wolframite-type MgWO4 (P2/c); BEEF-vdW; lattice parameter a: 4.747 Å; b-axis length: 5.780 Å; cell length c: 4.985 Å; β: 90.56 degrees [experiment: a = 4.689, b = 5.675, c = 4.928 Å (wolframite, powder x-ray diffraction, on the paper's own axes)]
orthorhombic LuFeO3 (Pnma); vdW-DF3-opt2; lattice parameter a: 5.588 Å; b-axis length: 7.522 Å; cell length c: 5.168 Å [experiment: a = 5.215, b = 5.554, c = 7.564 Å (orthorhombic perovskite, Pbnm setting, powder XRD, on the paper's own axes)]